DFT results

optB88-vdW predicts that Pb₃Zn₂SeSTe₃ (No. 8) has a theoretical band-gap energy of 0.7 eV. rev-vdW-DF2 gives ZrF$_4$ (Fddd) (cell parameters taken from PtF$_4$) a theoretical band-gap energy of 5.6 eV. SCAN gives MgInAlTe$_4$ (I$\bar{4}$) a theoretical band-gap energy of 1.9 eV. DD-RSH-CAM gives CH$_5$NO$_2$ (Pc) (P = 3 GPa) a theoretical band-gap energy of 9.2 eV. HSE06 predicts that Ba2WMoO8 (I-4) has a theoretical band-gap energy of 5.8 eV. HSE06+D3(BJ) gives 1T-TiTe$_2$ (P$\bar{3}$m1) (applied [1$\bar{1}$00]–[0001] shear of +4.5%) a theoretical band-gap energy of 0.0 eV. Measurements on unstrained TiTe2 (P-3m1) find a band gap of 0 eV (metallic, no gap). vdW-DF-cx predicts that InGa$_3$AsSb$_3$ (Cm) (P = 1.5 GPa) has a theoretical band-gap energy of 0.0 eV. WC gives Au$_2$GaBS$_4$ (I$\bar{4}$) a theoretical band-gap energy of 0.4 eV.